Relaxed structures from a DFT study of P on O's site in SrBi2Ta2O9 (Cmc21)

They can include metastable forms and reference structures, such as a clean host or a free molecule. Learned potentials proposed many of the starting structures, and made any amorphous part.

A periodic cell (Bi16O71PSr8Ta16, charge +3), relaxed in r2SCAN with forces of up to 0.22 eV/Å left:
112
Lattice="0 0 -11.1166 0 11.1055 -5.5583 12.5713 -2.7764 0" pbc="T T T"
O 10.514 8.393 -15.468
O 1.706 8.377 -15.391
O 6.343 8.38 -15.085
O 12.541 3.952 -14.076
O 8.608 4.506 -14.092
O 3.955 7.261 -14.101
Ta 10.476 4.154 -13.987
Sr 12.526 6.891 -13.988
Ta 2.082 6.964 -13.995
Bi 5.044 9.518 -13.574
Bi 5.035 3.998 -13.507
Bi 7.567 6.75 -13.53
O 10.498 2.68 -12.71
O 2.031 5.511 -12.703
O 10.409 8.241 -12.723
O 1.714 2.732 -12.614
O 10.838 5.495 -12.615
O 1.689 8.304 -12.631
O 6.285 2.58 -12.41
O 6.289 5.443 -12.322
O 6.29 8.183 -12.34
O 3.964 3.847 -11.48
O 8.635 0.953 -11.355
O 12.554 7.231 -11.353
O 3.935 9.292 -11.291
Bi 5.031 1.259 -11.154
Sr 0.002 1.401 -11.239
Ta 10.466 1.357 -11.205
Sr 12.55 4.122 -11.245
Ta 2.14 4.173 -11.224
O 0.025 4.349 -11.207
O 8.62 6.418 -11.218
Ta 10.484 6.917 -11.206
Ta 2.095 9.72 -11.236
Bi 7.521 -1.316 -10.872
Bi 4.969 7.146 -10.831
Bi 7.493 4.463 -10.686
O 2.24 0.08 -9.919
O 10.43 2.839 -9.936
O 2.182 5.618 -9.911
O 1.588 8.392 -9.879
O 10.444 8.385 -9.927
O 10.867 0.006 -9.815
O 1.871 2.802 -9.813
O 10.922 5.597 -9.841
O 6.232 -0.005 -9.671
O 5.892 2.649 -9.635
O 6.254 8.415 -9.598
O 6.183 5.67 -9.474
O 8.628 4.618 -8.556
O 3.841 7.51 -8.626
O 8.574 -1.06 -8.51
O 0.096 1.122 -8.486
O 12.555 3.918 -8.549
Ta 10.461 4.186 -8.453
Ta 1.97 7.031 -8.474
Ta 10.403 -1.392 -8.438
Ta 1.971 1.375 -8.444
P 4.912 2.536 -8.362
Sr 0.004 4.185 -8.439
Sr 12.545 7 -8.421
Bi 4.975 9.442 -8.056
Bi 7.647 0.991 -8.018
Bi 7.641 6.775 -7.907
Bi 4.573 5.054 -7.758
O 2.253 -0.047 -7.169
O 5.947 2.336 -7.161
O 10.481 2.713 -7.174
O 2.04 5.531 -7.166
O 10.501 8.266 -7.157
O 10.888 -0.08 -7.083
O 1.816 2.727 -7.063
O 10.893 5.513 -7.061
O 1.649 8.317 -7.056
O 6.347 -0.248 -6.828
O 6.285 8.231 -6.778
O 6.427 5.423 -6.704
O 8.615 0.993 -5.893
O 12.554 1.577 -5.752
O 3.957 4.021 -5.76
O 8.643 6.618 -5.774
O 3.959 9.32 -5.769
Ta 10.466 1.373 -5.684
Ta 10.516 6.928 -5.658
O 0.018 9.984 -5.672
Sr 12.559 -1.369 -5.604
Sr 12.559 4.139 -5.633
Ta 2.078 4.174 -5.635
Ta 2.116 9.704 -5.643
Bi 7.527 -1.299 -5.212
Bi 7.632 4.348 -5.098
Bi 5.024 7.104 -5.093
Bi 4.967 1.482 -5.045
O 2.107 0.061 -4.379
O 10.43 2.815 -4.386
O 2.023 5.633 -4.364
O 10.818 0.037 -4.287
O 1.752 2.826 -4.282
O 10.832 5.574 -4.287
O 6.319 2.848 -4.119
O 6.304 0.077 -4.026
O 6.332 5.649 -3.955
O 0.018 1.18 -2.974
O 3.974 1.709 -2.981
Ta 10.447 -1.364 -2.877
O 8.599 -1.017 -2.905
Ta 2.078 1.399 -2.862
Sr -0.001 4.173 -2.855
Bi 7.633 1.188 -2.471
O 2.103 -0.06 -1.584
O 10.892 -0.048 -1.501
O 6.319 -0.112 -1.267
